* Ag2CdSiS4 (space group Pmn21): PBE0-1/3 calculated smallest valence-to-conduction band gap at the same k-point 3.567 eV [experiment: band gap 2.56 eV (powder, diffuse reflectance)]
* CdKSbBrF5 (space group P1): DFT-PBEsol polycrystalline shear modulus in the Voigt-Reuss-Hill approximation 4.54 GPa, Young's modulus E in the Hill approximation 12.40 GPa, polycrystalline Poisson's ratio ν (Hill average) 0.366, longitudinal sound speed in the polycrystalline material 2.396 km s⁻¹, polycrystalline transverse sound velocity 1.101 km s⁻¹
* GaCu2Mn (space group Fm-3m): PET-OMat-S (machine-learned potential) formation energy from the elements -0.05 eV atom⁻¹
* InCd2AgSe4 (space group I-42m): optB88-vdW atomic volume 29.8 Å³ per atom
* SiSbTe3 (space group P2_1/m): DFT-HSE06 (remark: doubtful: it includes the strain energy of another functional's geometry) formation energy from the elements 0.02 eV atom⁻¹
* RhMo2Nb2Ta (space group I4mm): DFT-HSE06 polycrystalline transverse sound velocity 2.488 km s⁻¹, Debye temperature from elastic wave velocities 329.3 K
* CdHgSTe (space group R3m): mTASK (remark: doubtful: so small a gap may close between the k-points) calculated band gap Eg 0.07 eV
* Al2GaAs2Sb (space group Imm2), ε_biax = +1.2% in the (010) plane: DFT-r2SCAN atomic volume 25.3 Å³ per atom
* Hg2Cd3Se3Te2 (space group Cm): DFT-HSE06 calculated smallest valence-to-conduction band gap at the same k-point 0.490 eV
* WRu2Pt (space group P4/mmm): SevenNet-0 (machine-learned potential) bulk modulus B 326 GPa
* hexagonal vanadium diboride: mBEEF formation energy from the elements -0.72 eV atom⁻¹ [experiment: formation enthalpy -203.8 kJ/mol, or -0.7041 eV/atom (298.15 K)]
* CdSb2 (space group P4_32_12): r2SCAN+D3(BJ) calculated band gap Eg 0.90 eV
* Zn2RbBO3Cl2 (space group R32): DFT-PBEsol formation energy from the elements -1.87 eV atom⁻¹
* cesium lead bromide (CsPbBr3) (space group I4/mcm), ε_biax = +1.6% in the (110) plane: MACE-MPA-0 (machine-learned potential) atomic volume 43.3 Å³ per atom [experiment: unstrained CsPbBr3 (Pnma): volume 39.66 Å³/atom (293 K, diffraction)]
* L12 Pd3Ti, [111] axis strained uniaxially by +1.5%: LAK elastic strain energy 2.617 meV/atom, uniaxial stress (+ tensile, − compressive) 3.566 GPa
* Mo2TiSb (space group P4_2/mmc): SevenNet-0 (machine-learned potential) polycrystalline shear modulus in the Voigt-Reuss-Hill approximation 58.02 GPa, Young's modulus E in the Hill approximation 159.1 GPa, C11 351.6 GPa, C12 142.2 GPa, C13 138.9 GPa, C33 307.6 GPa
* SnGe4Se2Te3 (space group Cm): DFT-PBEsol formation energy from the elements -0.18 eV atom⁻¹
* SnZrS3Se (space group P3m1): optB88-vdW calculated band gap Eg 0.62 eV
* Al2AgLiSe4 (space group I-42m): DFT-PBEsol atomic volume 23.3 Å³ per atom
* lithium nitrate (LiNO3) (space group R-3c): DFT-HSE06 min. optical phonon freq. at Γ (imag. as negative) 119.6 cm^-1
* CuC2NH2Br (space group P-1), ε_biax = +2.4% in the (010) plane: r2SCAN+D4 calculated band gap Eg 1.05 eV
* Ag6As2O6SeS (space group R3): MN12-SX calculated smallest valence-to-conduction band gap at the same k-point 1.667 eV
* GeAs2S4 (space group R-3m): r2SCAN+rVV10 (remark: without LO-TO splitting) highest phonon wavenumber at q = 0 (without LO–TO splitting) 325 cm^-1
* CuAu2NiIn (space group P3m1): DFT (LDA) atomic volume 16.6 Å³ per atom